DFT results

- ordered Hf0.5Ti0.5VSi4 (space group Cm, #8): PET-OMat-S (machine-learned potential) K0 142 GPa
- ordered GaSe0.5S0.5 (space group P3m1, #156), 2D sheet, thickness of 2 layers: GLLB-SC conduction-band effective mass 0.47 m_e
- magnesium zinc oxide (MgZn2O3) (space group Imm2, #44), (010) surface, thickness t = 9.8 Å: PBE ionization energy 6.12 eV
- PbMnCl2I2 (space group P2/m, #10): LDA (VWN)+U net magnetization 0.83 Bohr magnetons per atom
- BiInSb2Te6 (space group Cm), sheet, 2 layers: PBE+D3(BJ) average nearest-neighbour interatomic distance 3.000 angstrom, z_max − z_min of the atomic positions 17.35 angstrom, average interlayer spacing 9.983 angstrom
- LaBiFe2O6 (space group R3), Cd substituting for Fe (site 1 of 2), 1 in 6: HSE06 calculated widest band gap in the vicinity of the Fermi level 2.372 eV, calculated ε(lowest unoccupied) − ε(highest occupied) 0.057 eV, total spin magnetic moment of the cell 4 μ_B, largest on-site spin moment 4.159 μ_B [expt.: undoped LaBiFe2O6 (orthorhombic perovskite, Pnma): band gap = 2.17 eV (ceramic, UV-Vis-NIR diffuse reflectance)]
- ordered Hf0.5Zr0.25Ti0.25O2 (space group I-42m, #121), V_O (q = 0) (3-fold site), periodic cell with 24 atoms: HSEsol calculated widest band gap in the vicinity of the Fermi level 2.974 eV, calculated ε(lowest unoccupied) − ε(highest occupied) 1.471 eV
- tin beryllium sulfide (SnBeS2) (space group Cm, #8), 2D sheet, 1-layer: PBE+D3(BJ) cleaving energy 0.40 J/m2
- alpha-Ta, (110) surface, thickness t = 9.3 Å: PBE N(E) within ~0.2 eV of EF 1.276 states/eV per atom
- GeSiN2O (space group Cm, #8), V_O (q = 0) (next to 2 Ge), 30-atom supercell, referenced to the pure elements: PBE formation energy E_f 3.08 eV
- zincite (ZnO), (10-10) surface, thickness t = 5.7 Å: PET-OMat-S (machine-learned potential) surface energy σ 0.79 J/m2
- Sn2GeC (space group P-4m2): r²SCAN calculated energy band gap 0.00 eV
- intermetallic Mn2PtNi5 (space group P4/mmm, #123), Cu_Ni (next to 4 Mn and 8 Ni), 10% Cu doping: r²SCAN N(E) within ~0.4 eV of EF 0.629 states/eV per atom, spin polarization around the Fermi energy -30.67 %, total spin magnetic moment of the cell 21.34 μ_B, largest on-site spin moment 3.758 μ_B
- rock-salt AlAs (space group Fm-3m), (001) surface, 13.1 Å film: PBEsol E_vac − EF 4.73 eV
- ordered Al0.25Ga0.75N (space group P3m1, #156): PET-OMat-S (machine-learned potential) E_f -0.75 eV per atom
- ZrSSe (space group P3m1, #156), 2D sheet, thickness of 3 layers: HSE06@PBE (remark: doubtful) ionization energy 6.26 eV